Simulation summary

When K2NaLaF6 [I4/m, No. 87] is calculated with hybrid DFT (HSE06), the average volume per atom is 18 Å³ per atom.

We ran rev-vdW-DF2 on TiMo$_3$Se$_2$Te$_6$ [No. 156] (biaxially strained by -1% in the (0001) plane) and found that its average volume per atom is 24 Å³ per atom.

We ran vdW-DF3-opt1 on HgAsSb [No. 156] and found that its average volume per atom is 26 Å³ per atom.

We ran Stillinger-Weber (force field) on CdHg$_2$ZnS$_4$ [No. 42] and found that its average volume per atom is 24 Å³ per atom.

We ran PET-OMat-S (machine-learned potential) on VGeO$_4$ [No. 109] and found that its average volume per atom is 10 Å³ per atom.

When AuPbSb [No. 216] is calculated with optB88-vdW, the average volume per atom is 29 Å³ per atom.

When Pd2AlPb3 [Fmm2] is calculated with DFT-PBEsol, the average volume per atom is 21 Å³ per atom.

We ran vdW-DF2 on ordered Hg$_{0.5}$Zn$_{0.5}$Te [No. 156] and found that its average volume per atom is 37 Å³ per atom.

When Sr3Cu2Fe2O5S2 [I4/mmm] (-1% biaxial strain in the (001) plane) is calculated with DFT (r2SCAN), the average volume per atom is 14 Å³ per atom.

We ran PET-OMat-S (machine-learned potential) on BaEu$_2$Cu$_6$Al$_3$ [No. 12] (biaxially strained by +2.4% in the (010) plane) and found that its average volume per atom is 22 Å³ per atom.

We ran DFT-PBEsol on Ag$_2$CuAl$_9$ [No. 12] and found that its average volume per atom is 16 Å³ per atom.

When BeTiIrGa [No. 216] is calculated with DFT (r2SCAN), the average volume per atom is 13 Å³ per atom.

When Be$_2$Zn$_2$STe$_3$ [No. 25] (at 0.5 GPa) is calculated with DFT (r2SCAN), the average volume per atom is 23 Å³ per atom.

We ran SevenNet-0 (machine-learned potential) on FeCoIn [No. 107] (remark: doubtful: it relaxed to a cell whose proportions differ from the given one's by over 8%) and found that its average volume per atom is 15 Å³ per atom.

When CuSbS$_2$ [No. 62] (at 3 GPa) is calculated with DFT (r2SCAN), the average volume per atom is 20 Å³ per atom. When CuSbS2 (Pnma) at ambient pressure is measured, the volume is 20.70 Å³/atom (diffraction).

We ran DFT-PBEsol on C$_6$H$_{11}$I$_3$N$_2$O [No. 14] and found that its average volume per atom is 14 Å³ per atom. In the lab, C6H11I3N2O (P21/c) shows a volume of 13.64 Å³/atom (150 K, diffraction).

We ran rSCAN on Mg$_2$B$_3$ [No. 12] (remark: doubtful: the cell's symmetry or starting geometry may have kept it from a lower structure) and found that its average volume per atom is 13 Å³ per atom.

We ran DFT-PBEsol on SrPb$_3$Ti$_4$O$_{12}$ [No. 38] and found that its average volume per atom is 12 Å³ per atom.

We ran SevenNet-0 (machine-learned potential) on IrWO$_4$ [No. 109] and found that its average volume per atom is 12 Å³ per atom.

When Fe$_2$Co$_3$Pt [No. 164] (+2.4% strain applied along the [0001] axis) is calculated with PET-OMat-S (machine-learned potential), the average volume per atom is 12 Å³ per atom.

We ran DFT-PBEsol on Pb$_4$SnS$_2$Se$_3$ [No. 160] and found that its average volume per atom is 27 Å³ per atom.

When TaNi [No. 62] is calculated with PET-OMat-S (machine-learned potential), the average volume per atom is 15 Å³ per atom.

When AlB2-type CrB2 [P6/mmm] (+1.5% biaxial strain in the (0001) plane) is calculated with DFT (r2SCAN) (remark: doubtful), the average volume per atom is 8 Å³ per atom. Measurements on unstrained CrB2 (P6/mmm) find a volume of 7.82 Å³/atom (diffraction).

When TaTiCo$_6$ [No. 25] (biaxially strained by +1% in the (001) plane) is calculated with DFT (r2SCAN) (remark: doubtful), the average volume per atom is 12 Å³ per atom.

We ran N12 on Ti$_6$PdSe$_2$ [No. 189] and found that its average volume per atom is 16 Å³ per atom.

We ran PET-MAD-S 1.6 (machine-learned potential) on 2H delafossite CuGaO$_2$ and found that its average volume per atom is 11 Å³ per atom. Experiment gives CuGaO2 (R-3m) a volume of 11.32 Å³/atom (diffraction).

We ran DFT-PBEsol on InGaPSb [P2221] and found that its average volume per atom is 27 Å³ per atom.

When Zr$_2$VCo$_2$Cu [No. 11] is calculated with DFT-PBEsol, the average volume per atom is 14 Å³ per atom.

When C$_3$H$_6$N$_2$S [No. 14] (at 1 GPa) is calculated with DFT (LDA), the average volume per atom is 8 Å³ per atom. Measurements on C3H6N2S (P21/c) at ambient pressure find a volume of 9.55 Å³/atom (120 K, diffraction).

We ran r2SCAN+D3(BJ) on O [No. 92] (at 6 GPa) and found that its average volume per atom is 12 Å³ per atom.

We ran DFT-PBEsol on NbMoTi$_4$Si$_2$C$_8$ [No. 6] and found that its average volume per atom is 12 Å³ per atom.

When Zn3HgSe4 [Pmm2] is calculated with Stillinger-Weber (force field), the average volume per atom is 24 Å³ per atom.